Experimentally, SiP (Cmc21) has a volume of 20.64 Å³/atom (293 K, diffraction). Within rev-vdW-DF2, orthorhombic SiP is found to have a volume per atom of 20 Å³ per atom.

Within r2SCAN meta-GGA, ordered Mg0.5Zn0.5O [C2/m, #12] (+1.5% biaxial strain in the (001) plane) is found to have a volume per atom of 10 Å³ per atom.

Experiment gives Au3In (Pmmn) a volume of 17.98 Å³/atom (diffraction). ε-Au3In was studied in MACE-MPA-0 (machine-learned potential), where its volume per atom equals 19 Å³ per atom.

In experiments on C14H18Br2I2N2 (P-1), the volume is 12.17 Å³/atom (120 K, diffraction). C14H18Br2I2N2 [P-1, #2] was studied in r2SCAN+D4, where its volume per atom equals 12 Å³ per atom.

ordered Hf0.25Ti0.75Se2 [C2/m, #12] (at 1.5 GPa) was studied in r2SCAN meta-GGA, where its volume per atom equals 22 Å³ per atom.

Within DFT (PBEsol), Zr6FeIn5 [Immm, #71] is found to have a volume per atom of 20 Å³ per atom.

As measured, SrNb2O6 (P21/c) has a volume of 13.18 Å³/atom (diffraction). SrNb2O6 [P-31m, #162] was studied in SevenNet-0 (machine-learned potential), where its volume per atom equals 15 Å³ per atom.

TlSbF8 [Amm2] was studied in PET-MAD-S 1.6 (machine-learned potential), where its volume per atom equals 14 Å³ per atom.

PdAg3Au3In5 [P3m1, #156] was studied in HSEsol, where its volume per atom equals 21 Å³ per atom.

Experiment gives Cu2HgGeS4 (I-42m) at ambient pressure a volume of 19.84 Å³/atom (diffraction). wurtzite-stannite Cu2HgGeS4 (at 4 GPa) was studied in SevenNet-l3i5 (machine-learned potential), where its volume per atom equals 19 Å³ per atom.

Fe4Ni2GaPb [P-4m2] was studied in SevenNet-l3i5 (machine-learned potential), where its volume per atom equals 13 Å³ per atom.

Within DFT (PBEsol), Sc3Hf2ZrIr6 [Cmmm, #65] is found to have a volume per atom of 17 Å³ per atom.

MgCd3S4 [R-3m] was studied in DFT (PBEsol), where its volume per atom equals 19 Å³ per atom.

V4GaGe [P4/mmm] was studied in DFT (PBEsol), where its volume per atom equals 13 Å³ per atom.

Within DFT (PBEsol), BaEuCu2Se2F2 [P4mm, #99] (+1% biaxial strain in the (001) plane) is found to have a volume per atom of 18 Å³ per atom.

Within DFT (PBEsol), Nb5Mo [P4/mmm, #123] is found to have a volume per atom of 17 Å³ per atom.

KPbBr3 [R-3c] was studied in mBEEF, where its volume per atom equals 39 Å³ per atom.

Experimentally, MnPd (P4/mmm) has a volume of 14.84 Å³/atom (diffraction). L10 MnPd was studied in PET-OMat-S (machine-learned potential) (remark: not the ground state), where its volume per atom equals 15 Å³ per atom.

Within r2SCAN meta-GGA, ScAg2O4 [I41/a, #88] is found to have a volume per atom of 12 Å³ per atom.

Within r2SCAN meta-GGA, Ru5Ni3 [Cmmm, #65] is found to have a volume per atom of 13 Å³ per atom.

Within mBEEF, Ti2HfVN4 [R3m] (+3% biaxial strain in the (0001) plane) is found to have a volume per atom of 10 Å³ per atom.

MgZrTe2 [P63/mmc, #194] was studied in TM, where its volume per atom equals 25 Å³ per atom.

Mg2CdZnTe4 [I-42m, #121] was studied in HSE06 hybrid DFT, where its volume per atom equals 33 Å³ per atom.

Mn3Se4 [Fd-3m, #227] was studied in DFT (PBEsol), where its volume per atom equals 20 Å³ per atom.